[G0W0 with the Bethe-Salpeter equation (from r²SCAN)] magnesium fluosilicate (MgSiF6) [P312]: energy of the lowest direct exciton by G0W0 and the Bethe-Salpeter equation = 11.99 eV, calculated binding energy of the exciton that the optical gap counts = 1.76 eV
[HSE06] Ga3PSe3 [Pc]: calculated least direct gap = 1.91 eV
[r²SCAN] calcium beryllium oxide (CaBe2O3) [Cmc21]: magnetic moment = 0.00 μB/atom
[r²SCAN] cesium cobalt vanadium chloride (Cs2CoVCl6) [P-3m1]: magnetic moment = 0.00 μB/atom
[r²SCAN] K4CuO2Br2 [Ibam]: volume = 26.9 Å³/atom
[r²SCAN+rVV10] palladium tin phosphide (Pd3Sn2P2) [R-3m]: density = 8.08 g/cm³, energy above competing phases = 235 meV/atom, cohesive energy = 4.19 eV/atom, states at Fermi level = 0.52 per eV per atom
[PBE] CoTiO2(OH)3 [P1], compare: mixture: volume in PBE = 8.96 Å³ per atom, formation energy in PBE = -1.580 eV per atom
[r²SCAN] Gd2Pd [Pnma]: calculated band gap = 0.00 eV
[r²SCAN+U] FeV2O6 [C2/m] (remark: the magnetic order is undecided): largest atomic moment = 3.37 μB, magnetisation = 0.00 T, lead of parallel spins over the best other order = -0.4 meV per magnetic atom
[r²SCAN] AgMn(SeO3)2 [P-1]: largest atomic moment = 3.30 μB, magnetisation = 0.00 T, lead of parallel spins over the best other order = -10 meV per magnetic atom
[r²SCAN] Li9BN4 [C2/m]: volume = 9.6 Å³/atom
[PBE] γ-lithium iodate: magnetic moment = 0.00 μB/atom
[r²SCAN] Tm2TeS2 [Immm]: volume = 28.8 Å³/atom
[r²SCAN] CeFe2Rh13 [R-3m]: density = 11.52 g/cm³, energy above competing phases = 75 meV/atom, cohesive energy = 5.40 eV/atom, states at Fermi level = 0.86 per eV per atom
[r²SCAN+rVV10] sodium molybdenum oxide (NaMo2O4) [C2/m]: shear modulus = 70 GPa, Young's modulus = 176 GPa
[r²SCAN+U] potassium monoferrite (KFeO2) [I-42d]: lead of parallel spins over the best other order = -305 meV per magnetic atom
[PBE] Ti4NiBi2 [I4/mcm]: magnetic moment = 0.00 μB/atom
[HSE06] stannite CuZn2GaS4: calculated band gap = 2.63 eV
[PBE, from the elastic constants] Sc4Sb2O [I4/mmm]: longitudinal sound speed of a polycrystal = 5.11 km/s, shear sound speed of a polycrystal = 2.68 km/s, Debye temperature from the elastic constants = 319 K
[PBE] CuV2O6 [P-1]: magnetic moment = 0.00 μB/atom
[r²SCAN+rVV10] lutetium gold selenide (LuAuSe2) [P2/c]: density = 8.85 g/cm³, energy above competing phases = 100 meV/atom, cohesive energy = 4.68 eV/atom
[r²SCAN] LuThAu2 intermetallic [Amm2]: magnetic moment = 0.00 μB/atom
[r²SCAN] manganese germanide (Mn2Ge3) [P-3m1]: formation energy = 0.05 eV/atom
[r²SCAN+U] bismuth chromite (BiCrO3) [R3c]: volume = 12.0 Å³/atom [experimental value: BiCrO3 (C2/c): volume = 11.79 Å³/atom (130 K, diffraction)]